{"formula": "rock-salt InAs", "case": "in the unit cell of InP", "xc": "DFT-LDA", "elastic tensor component C44 [GPa]": 20.92, "Poisson's ratio (Voigt–Reuss–Hill average)": 0.344, "longitudinal acoustic velocity (polycrystalline average) [km s⁻¹]": 4.752, "transverse sound velocity vt of the polycrystalline aggregate [km s⁻¹]": 2.316, "θD from the mean sound velocity [K]": 285.4, "experiment": "unstrained InAs (F-43m): Poisson's ratio 0.3, longitudinal speed of sound 4.2 km/s, transverse speed of sound 2.35 km/s; unstrained InAs (sphalerite, F-43m): Debye temperature 249 K (0 K)"}
{"formula": "Y2CoPt", "sg": "P4/mmm", "case": "in the unit cell of Y2CoNi", "xc": "SevenNet-l3i5 (machine-learned potential)", "elastic tensor component C44 [GPa]": 10.21, "Poisson's ratio (Voigt–Reuss–Hill average)": 0.418, "longitudinal acoustic velocity (polycrystalline average) [km s⁻¹]": 3.888, "transverse sound velocity vt of the polycrystalline aggregate [km s⁻¹]": 1.455, "θD from the mean sound velocity [K]": 183.5}
{"formula": "B6NP4As", "sg": "P3m1", "xc": "GFN1-xTB (tight binding)", "elastic tensor component C44 [GPa]": 110.0, "Poisson's ratio (Voigt–Reuss–Hill average)": 0.222, "hardness (Vickers, empirical estimate) [GPa]": 18.36, "longitudinal acoustic velocity (polycrystalline average) [km s⁻¹]": 9.953, "transverse sound velocity vt of the polycrystalline aggregate [km s⁻¹]": 5.947, "θD from the mean sound velocity [K]": 876.3}
{"formula": "Re3Si", "sg": "Fm-3m", "xc": "r2SCAN meta-GGA", "elastic tensor component C44 [GPa]": 68.93, "Poisson's ratio (Voigt–Reuss–Hill average)": 0.411, "longitudinal acoustic velocity (polycrystalline average) [km s⁻¹]": 4.930, "transverse sound velocity vt of the polycrystalline aggregate [km s⁻¹]": 1.915, "θD from the mean sound velocity [K]": 268.0}
{"formula": "RbPbAs", "sg": "P63mc", "xc": "PET-MAD-S 1.6+D3(BJ) (machine-learned potential)", "elastic tensor component C44 [GPa]": 18.16, "Poisson's ratio (Voigt–Reuss–Hill average)": 0.260, "longitudinal acoustic velocity (polycrystalline average) [km s⁻¹]": 2.709, "transverse sound velocity vt of the polycrystalline aggregate [km s⁻¹]": 1.543, "θD from the mean sound velocity [K]": 156.9}
{"formula": "Ga5Al2As4Sb3", "sg": "R3m", "xc": "PET-OMAD-S (machine-learned potential)", "elastic tensor component C44 [GPa]": 29.52, "Poisson's ratio (Voigt–Reuss–Hill average)": 0.261, "hardness (Vickers, empirical estimate) [GPa]": 4.838, "longitudinal acoustic velocity (polycrystalline average) [km s⁻¹]": 4.443, "transverse sound velocity vt of the polycrystalline aggregate [km s⁻¹]": 2.528, "θD from the mean sound velocity [K]": 285.1}
{"formula": "SrCaO2", "sg": "P-3m1", "xc": "rigid-ion Morse (force field)", "elastic tensor component C44 [GPa]": 43.54, "Poisson's ratio (Voigt–Reuss–Hill average)": 0.282, "longitudinal acoustic velocity (polycrystalline average) [km s⁻¹]": 5.935, "transverse sound velocity vt of the polycrystalline aggregate [km s⁻¹]": 3.269, "θD from the mean sound velocity [K]": 436.6}
{"formula": "CSe2", "sg": "R-3m", "xc": "r²SCAN+D3(BJ)", "elastic tensor component C44 [GPa]": 1.18}
{"formula": "CoPdNiSi6", "sg": "P3m1", "xc": "MACE-MPA-0 (machine-learned potential)", "elastic tensor component C44 [GPa]": 44.50, "Poisson's ratio (Voigt–Reuss–Hill average)": 0.381, "longitudinal acoustic velocity (polycrystalline average) [km s⁻¹]": 6.651, "transverse sound velocity vt of the polycrystalline aggregate [km s⁻¹]": 2.914, "θD from the mean sound velocity [K]": 404.6}
{"formula": "FeS", "sg": "P-6m2", "case": "on the lattice of TiS", "xc": "PET-OMat-S (machine-learned potential)", "elastic tensor component C44 [GPa]": 30.60, "Poisson's ratio (Voigt–Reuss–Hill average)": 0.027, "longitudinal acoustic velocity (polycrystalline average) [km s⁻¹]": 4.197, "transverse sound velocity vt of the polycrystalline aggregate [km s⁻¹]": 2.926, "θD from the mean sound velocity [K]": 384.6, "experiment": "unstrained FeS (tetragonal anti-PbO type, P4/nmm): Debye temperature 257 K (single crystal, calorimetric, relaxation calorimetry)"}
{"formula": "Ge5Si3", "sg": "P-4m2", "xc": "MACE-MPA-0 (machine-learned potential)", "elastic tensor component C44 [GPa]": 56.19, "Poisson's ratio (Voigt–Reuss–Hill average)": 0.260, "hardness (Vickers, empirical estimate) [GPa]": 6.788, "longitudinal acoustic velocity (polycrystalline average) [km s⁻¹]": 5.747, "transverse sound velocity vt of the polycrystalline aggregate [km s⁻¹]": 3.273, "θD from the mean sound velocity [K]": 385.8}
{"formula": "Ag9Zn", "sg": "P4/m", "xc": "SevenNet-0 (machine-learned potential)", "elastic tensor component C44 [GPa]": 18.58, "Poisson's ratio (Voigt–Reuss–Hill average)": 0.424, "longitudinal acoustic velocity (polycrystalline average) [km s⁻¹]": 3.322, "transverse sound velocity vt of the polycrystalline aggregate [km s⁻¹]": 1.207, "θD from the mean sound velocity [K]": 156.4}
{"formula": "Zr2MnFeIr2Al2", "sg": "P-4m2", "xc": "PET-OMat-S (machine-learned potential)", "elastic tensor component C44 [GPa]": 82.89, "Poisson's ratio (Voigt–Reuss–Hill average)": 0.290, "longitudinal acoustic velocity (polycrystalline average) [km s⁻¹]": 5.303, "transverse sound velocity vt of the polycrystalline aggregate [km s⁻¹]": 2.883, "θD from the mean sound velocity [K]": 387.5}
{"formula": "Cd2Be3Te5", "sg": "I-4m2", "xc": "PET-OMat-S (machine-learned potential)", "elastic tensor component C44 [GPa]": 27.92, "Poisson's ratio (Voigt–Reuss–Hill average)": 0.289, "longitudinal acoustic velocity (polycrystalline average) [km s⁻¹]": 3.815, "transverse sound velocity vt of the polycrystalline aggregate [km s⁻¹]": 2.079, "θD from the mean sound velocity [K]": 228.4}
{"formula": "Cr4AlGa", "sg": "P4/nmm", "xc": "PET-OMat-S (machine-learned potential)", "elastic tensor component C44 [GPa]": 93.04, "Poisson's ratio (Voigt–Reuss–Hill average)": 0.166, "longitudinal acoustic velocity (polycrystalline average) [km s⁻¹]": 5.841, "transverse sound velocity vt of the polycrystalline aggregate [km s⁻¹]": 3.697, "θD from the mean sound velocity [K]": 519.4}
{"formula": "CrInF6", "sg": "R-3", "xc": "MACE-MPA-0 (machine-learned potential)", "elastic tensor component C44 [GPa]": 41.32, "Poisson's ratio (Voigt–Reuss–Hill average)": 0.111, "longitudinal acoustic velocity (polycrystalline average) [km s⁻¹]": 4.140, "transverse sound velocity vt of the polycrystalline aggregate [km s⁻¹]": 2.739, "θD from the mean sound velocity [K]": 366.2}
{"formula": "Mn2InGa", "sg": "P4/mmm", "xc": "SevenNet-l3i5 (machine-learned potential)", "elastic tensor component C44 [GPa]": 29.34, "Poisson's ratio (Voigt–Reuss–Hill average)": 0.300, "longitudinal acoustic velocity (polycrystalline average) [km s⁻¹]": 3.683, "transverse sound velocity vt of the polycrystalline aggregate [km s⁻¹]": 1.968, "θD from the mean sound velocity [K]": 262.8}
{"formula": "Sc2TiIn", "sg": "P4/mmm", "case": "in the unit cell of Sc2ZrIn", "xc": "PET-OMat-S (machine-learned potential)", "elastic tensor component C44 [GPa]": 54.20, "Poisson's ratio (Voigt–Reuss–Hill average)": 0.280, "longitudinal acoustic velocity (polycrystalline average) [km s⁻¹]": 4.479, "transverse sound velocity vt of the polycrystalline aggregate [km s⁻¹]": 2.476, "θD from the mean sound velocity [K]": 287.9}
{"formula": "Ta4Ti3W", "sg": "P4/mmm", "xc": "PET-OMAD-S (machine-learned potential)", "elastic tensor component C44 [GPa]": 28.96, "Poisson's ratio (Voigt–Reuss–Hill average)": 0.432, "longitudinal acoustic velocity (polycrystalline average) [km s⁻¹]": 3.661, "transverse sound velocity vt of the polycrystalline aggregate [km s⁻¹]": 1.268, "θD from the mean sound velocity [K]": 167.5}
{"formula": "V3Ru2", "sg": "P4/mmm", "xc": "SevenNet-0 (machine-learned potential)", "elastic tensor component C44 [GPa]": 60.92, "Poisson's ratio (Voigt–Reuss–Hill average)": 0.382, "longitudinal acoustic velocity (polycrystalline average) [km s⁻¹]": 5.879, "transverse sound velocity vt of the polycrystalline aggregate [km s⁻¹]": 2.568, "θD from the mean sound velocity [K]": 361.9}
{"formula": "Ru5Ni2Si2Ge2", "sg": "P3m1", "xc": "PET-OMat-S (machine-learned potential)", "elastic tensor component C44 [GPa]": 26.15, "Poisson's ratio (Voigt–Reuss–Hill average)": 0.394, "longitudinal acoustic velocity (polycrystalline average) [km s⁻¹]": 5.398, "transverse sound velocity vt of the polycrystalline aggregate [km s⁻¹]": 2.255, "θD from the mean sound velocity [K]": 316.8}
{"formula": "BaSe", "sg": "P63/mmc", "xc": "PET-OMAD-S (machine-learned potential)", "elastic tensor component C44 [GPa]": 21.20, "Poisson's ratio (Voigt–Reuss–Hill average)": 0.296, "longitudinal acoustic velocity (polycrystalline average) [km s⁻¹]": 3.415, "transverse sound velocity vt of the polycrystalline aggregate [km s⁻¹]": 1.838, "θD from the mean sound velocity [K]": 187.0}
{"formula": "Sc2FeAl4Sn2", "sg": "I4/mmm", "xc": "SevenNet-l3i5 (machine-learned potential)", "elastic tensor component C44 [GPa]": 3.45, "Poisson's ratio (Voigt–Reuss–Hill average)": 0.392, "longitudinal acoustic velocity (polycrystalline average) [km s⁻¹]": 4.942, "transverse sound velocity vt of the polycrystalline aggregate [km s⁻¹]": 2.082, "θD from the mean sound velocity [K]": 261.9}
{"formula": "Ba2Cu2PAs", "sg": "P-6m2", "xc": "PET-MAD-S 1.6 (machine-learned potential)", "elastic tensor component C44 [GPa]": 35.37, "Poisson's ratio (Voigt–Reuss–Hill average)": 0.239, "longitudinal acoustic velocity (polycrystalline average) [km s⁻¹]": 4.259, "transverse sound velocity vt of the polycrystalline aggregate [km s⁻¹]": 2.495, "θD from the mean sound velocity [K]": 284.7}